When the (11-20) surface plane of hexagonal delafossite CuScO2 (6.5 Å thick film) is calculated with DFT-PBE, the ionization energy is 4.49 eV.
We ran PET-OMAD-S+D3(BJ) (machine-learned potential) on monoclinic ordered BiSb3Se0.5S0.5Te5 (Pm, monoclinic) and found that its shear modulus (Hill average) is 20.50 GPa, its Young's modulus (Hill average) is 53.77 GPa, its highest zone-centre vibration of the computed cell is 205.3 cm⁻¹ and its energy of mixing from BiSb3SeTe5 and BiSb3STe5 in the Cm structure is 1.257 meV/atom.
We ran DFT-PBEsol on In-site Ge (Ge_{In}) (next to 1 As and 3 P) in monoclinic In2B2AsP3 (Pm, monoclinic) (site fraction 1/8) and found that its lattice constant a is 6.382 Å, its lattice constant b is 3.643 Å, its lattice constant c is 6.608 Å, its mean distance from the doped site to its 4 nearest neighbours is 2.337 Å and its change in volume per atom is -1.631 %.
When a neutral Ge-on-Pt antisite (Ge_{Pt}) in monoclinic PtNiGeSi (P21/m, monoclinic) (32 atoms per supercell) is calculated with AM05, the density of states within about 0.4 eV of the Fermi level is 0.383 states/eV per atom.
Experiment gives ZrTe2 (P-3m1) a formation enthalpy of -294.1 kJ/mol, or -1.016 eV/atom (powder, 298.15 K, fluorine combustion calorimetry). We ran PET-OMat-S (machine-learned potential) on trigonal ZrTe2 (P-3m1, trigonal) (remark: doubtful: it includes the strain energy of another functional's geometry) and found that its formation energy is -0.87 eV per atom.
We ran PBE+D3(BJ) on monoclinic MoReS4 (C2/m, monoclinic) and found that its formation energy is -0.73 eV per atom.
We ran optB88-vdW on a neutral Ge-on-Mo antisite (Ge_{Mo}) in tetragonal MoGeSi (I4mm, tetragonal) (27 atoms per supercell) and found that its density of states within about 0.4 eV of the Fermi level is 0.278 states/eV per atom.
We ran DFT-PBEsol on N-site C (C_{N}) (next to 6 W) in orthorhombic TaW2N3 (Amm2, orthorhombic) (6.67% C-doped, biaxial ε_∥ = -1.5% in (100) (parent hex. {0001})) and found that its lattice constant a is 2.893 Å, its lattice constant b is 2.830 Å, its lattice constant c is 14.71 Å, its mean distance from the doped site to its 6 nearest neighbours is 2.163 Å and its change in volume per atom is -0.229 %.
When Ca substituting for Y in a sheet of YInSSe2 (25% Ca) is calculated with DFT-PBEsol (remark: doubtful), the work function is 7.27 eV.
When orthorhombic ordered Ga0.25Al0.75P0.25Sb0.75 (Amm2, orthorhombic) is calculated with PET-MAD-S 1.6 (machine-learned potential), the bulk modulus is 57 GPa.
When the (110) surface plane of CsCl-type LiAg (4.4 Å thick film) is calculated with r²SCAN+D3(BJ), the work function is 3.29 eV.
We ran DFT (LDA) on the (010) surface plane of monoclinic ordered Sn0.5Ge0.5S (Cm, monoclinic) (3.9 Å thick film) and found that its ionization energy is 5.04 eV.
When LaY3Al4O12 (Im-3m) is calculated with DFT-PBE, the electron effective mass is 0.50 electron masses.
When a neutral Ti vacancy (Vac_{Ti}) in orthorhombic TiVO4 (Cmmm, orthorhombic) (24 atoms per supercell) is calculated with DFT-PBE (remark: doubtful: the average over energy may be far from the value at the Fermi level itself, and can even change the other way), the density of states within about 0.4 eV of the Fermi level is 0.053 states/eV per atom.
We ran DFT-PBE on a two-dimensional (2D) nanosheet of PtSe2 and found that its ionization energy is 5.73 eV.
When a two-dimensional (2D) nanosheet of monoclinic W2MoS5Te (Cm, monoclinic) (layer count 1) is calculated with DFT-PBE (remark: doubtful: it includes the strain energy of another functional's geometry), the formation energy is -0.74 eV per atom.
We ran DFT (LDA) on the (101) surface plane of tetragonal MnFe (P4/mmm, tetragonal) (11.9 Å thick film) (remark: doubtful) and found that its density of states within about 0.2 eV of the Fermi level is 1.315 states/eV per atom.
When orthorhombic ZnAuGe2 (Pmn21, orthorhombic) is calculated with DFT-PBE, the density of states within about 0.2 eV of the Fermi level is 0.408 states/eV per atom.
We ran revTPSS on a neutral Ti vacancy (V_{Ti}) in hexagonal TiAl (P-6m2, hexagonal) (36 atoms per supercell) and found that its density of states within about 0.4 eV of the Fermi level is 1.018 states/eV per atom.
When a neutral F interstitial (F_{i}) in trigonal Rb2IrF6 (P-3m1, trigonal) (27 atoms per supercell) is calculated with DFT-PBE (remark: doubtful), the density of states within about 0.4 eV of the Fermi level is 0.302 states/eV per atom and the spin polarisation near the Fermi level is -76.94 %.
When rock-salt TiC (Fm-3m, cubic) is calculated with DFT-PBE, the density of states within about 0.4 eV of the Fermi level is 0.151 states/eV per atom.
Experimentally, Ru (hcp, P63/mmc) has a density of 12.41 g/cm³ (298 K, uncertain). When Ru (Fm-3m) is calculated with DFT-PBE, the lattice constant a is 3.809 Å, the density is 12.14 g/cm³, the mean distance to the nearest neighbour is 2.694 Å and the mean distance from Ru to its 12 nearest neighbours is 2.694 Å.
We ran MACE-MPA-0 (machine-learned potential) on trigonal ZrTaCN (P3m1, trigonal) and found that its lowest optical phonon at the zone centre (negative if imaginary) is 146.1 cm⁻¹.
When cubic Cr3Si (Pm-3n, cubic) is calculated with LDA (VWN), the density of states within about 0.4 eV of the Fermi level is 0.678 states/eV per atom.
We ran SevenNet-l3i5 (machine-learned potential) on MgZnO2 (R-3m) and found that its volume is 9.9 Å³ per atom.
We ran EAM (force field) on the (001) surface plane of cubic NiAl (P213, cubic) (11.6 Å thick film) and found that its surface energy is 1.82 J/m².
When the (100) surface plane of Pt2Mo-type VNi2 (3.7 Å thick film) is calculated with DFT-PBE, the computed band gap is 0.00 eV.
When NiCdSn2 (P-3m1) is calculated with DFT-PBEsol, the volume is 20.7 Å³ per atom.
We ran DFT-PBEsol on Fe2MoNi2 (C2/m) and found that its density of states within about 0.4 eV of the Fermi level is 1.049 states/eV per atom, its spin polarisation near the Fermi level is -21.62 % and its largest spin moment on one atom is 2.307 μB.
We ran SevenNet-l3i5+D3(BJ) (machine-learned potential) on Se-site As (As_{Se}) (site 3 of 4) in trigonal TiSnSe4 (P3m1, trigonal) (site fraction 1/16) and found that its substitution energy is 1.33 eV.
We ran DFT-PBEsol on the (11-20) surface plane of trigonal ordered Cd0.5Hg0.5S0.5Se0.5 (P3m1, trigonal) (4.3 Å thick film) (remark: doubtful: it includes the strain energy of another functional's geometry) and found that its surface energy is 0.21 J/m².
As measured, SnS2 (P-3m1) has an ionisation energy of 6.44 eV (single crystal, 300 K, slight surface contamination, possible band bending, XPS). When a two-dimensional (2D) nanosheet of 2H-SnS2 (4-layer-thick film) is calculated with r²SCAN+rVV10, the ionization energy is 6.94 eV.